Computed values

| compound | symmetry | case | functional | remark | result | measured |
|---|---|---|---|---|---|---|
| Ag$_2$Te$_3$Mo$_3$O$_{16}$ | C2 | neutral missing oxygen atom (V$_{\mathrm{O}}$) (site 6 of 8), periodic cell with 24 atoms | DD-r2SCANH | doubtful | computed largest spacing between adjacent energy levels near the Fermi level 2.775 eV | undoped Ag2Te3Mo3O16 (C2): band gap 2.85 eV |
| TaPtAl | F-43m | - | TASK | - | electron effective mass m* 0.19 m_0 | - |
| Pb$_3$Sn$_3$SeTe$_5$(1 1 0) | P2/m | 11.6 Å thick | DFT-HSE06 | - | computed E$_g$^dir 0.631 eV | - |
| Ta$_2$Pt$_9$Ni | P4/mmm | neutral missing platinum atom (V$_{\mathrm{Pt}}$) (site 3 of 4), 24-atom cell, chemical potentials of the pure elements | BEEF-vdW | doubtful: it includes the strain energy of another functional's geometry | defect formation enthalpy ΔH$_f$ 1.60 eV | - |
| Ag$_4$Cu | - | (0001) thin film, parent-cubic {111} orientation, with a thickness of about 11 Å | HISS | - | computed electronic band gap 0.00 eV | - |
| Mg2IrInO6 | R3 | neutral In-on-Ir antisite, 40-atom cell | DFT-r2SCAN | not the ground state | cell spin magnetic moment 8 μ_B; maximum local spin moment 1.172 μ_B | - |
| CaMg$_4$Au$_2$ | P4$_2$/mnm | - | DFT-PBEsol | without LO-TO splitting | highest Γ-point phonon frequency 314 cm-1 | - |
| CsAu$_2$P(0 1 0) | Cmcm | 7.2 Å thick | DFT-HSE06 | - | average nearest-neighbor distance 2.672 angstrom; film thickness t from the outermost nuclear positions 4.037 angstrom; smallest interatomic separation 2.355 angstrom | - |
| NiBi$_4$ | P4/nbm | - | v2-sregTM | - | computed electronic band gap 0.00 eV | - |
| Pt$_4$NiAu | P4/mmm | neutral missing platinum atom (V$_{\mathrm{Pt}}$) (next to 4 Ni and 8 Pt), 24-atom cell, chemical potentials of the pure elements | DFT-r2SCAN | - | defect formation enthalpy ΔH$_f$ 1.36 eV | - |
| Pt$_3$O$_4$(1 1 1) | Pm-3n | 8.1 Å thick | DFT-PBEsol | - | D(E) averaged from about 0.2 eV below to about 0.2 eV above E$_F$ 0.866 states/eV per atom | - |
| ordered AgTe$_{0.5}$S$_{1.5}$ | Cc | - | DFT-r2SCAN | - | E$_{form}$ -0.10 eV/atom | - |
| chalcopyrite CdSiAs$_2$ | - | - | DFT-HSE06 | - | computed largest spacing between adjacent energy levels near the Fermi level 1.439 eV; computed electronic gap between occupied and empty levels 1.439 eV | band gap 1.55 eV |
| SrRh$_2$Zn$_2$ | Fmmm | cadmium-on-zinc substitution (Cd$_{\mathrm{Zn}}$) (5-fold site), site fraction 1/12 | DFT-PBEsol | - | D(E) averaged from about 0.4 eV below to about 0.4 eV above E$_F$ 0.644 states/eV per atom | - |
| PdAu$_3$Cu$_2$In$_3$ | P-62m | neutral native copper interstitial (Cu$_{\mathrm{i}}$), 27-atom cell, chemical potentials of the pure elements | N12 | doubtful: it includes the strain energy of another functional's geometry | defect formation enthalpy ΔH$_f$ 0.40 eV | - |
| black P | - | substitutional chlorine impurity (Cl$_{\mathrm{P}}$), site fraction 1/24 | rev-vdW-DF2 | doubtful: it relaxed to a cell whose proportions differ from the given one's by over 8% | energy of substitution 1.49 eV | - |
| Au$_4$C$_6$Se$_5$S | P1 | - | PET-OMAD-S (machine-learned potential) | - | E$_{form}$ 0.22 eV/atom | - |
| KCrS$_2$(11-20) | P-3m1 | 5.4 Å thick | mBEEF | - | maximum local spin moment 3.208 μ_B | - |
| TaPd3 | P21/m | (100) surface, 9.5 Å film | DFT-r2SCAN | - | D(E) averaged from about 0.2 eV below to about 0.2 eV above E$_F$ 0.575 states/eV per atom | - |
| YNbN$_2$O | Pmc2$_1$ | - | WC | doubtful: it includes the strain energy of another functional's geometry | E$_{form}$ -1.97 eV/atom | - |
| Cr4Cu2CN | Pmm2 | - | DFT (LDA) | doubtful: it includes the strain energy of another functional's geometry | E$_{form}$ -0.09 eV/atom | - |
| AuGaTe$_2$ | I-42d | neutral missing gold atom (V$_{\mathrm{Au}}$), 32-atom cell, chemical potentials of the pure elements | DFT-PBEsol | - | defect formation enthalpy ΔH$_f$ 0.04 eV | - |
| La2AgCu | Pmc21 | - | DFT-r2SCAN | - | E$_{form}$ -0.21 eV/atom | - |
| KAuBr6 | P-1 | Cs substituting for K, 1 in 4 | PET-MAD-S 1.6 (machine-learned potential) | - | energy of substitution -0.23 eV | - |